Compound & Symmetry & System & Theory & Calculated widest gap near the Fermi level [eV] & Calculated gap between filled and empty levels [eV] & measured \\
\hline
MgO$_2$ & Pa$\bar{3}$, no. 205 & magnesium-site barium, 1 in 16 & RS-DDH & 7.580 & 7.580 & MgO2 (Pa-3): optical gap = 4.41 eV (nanostructure, UV-Vis absorption) \\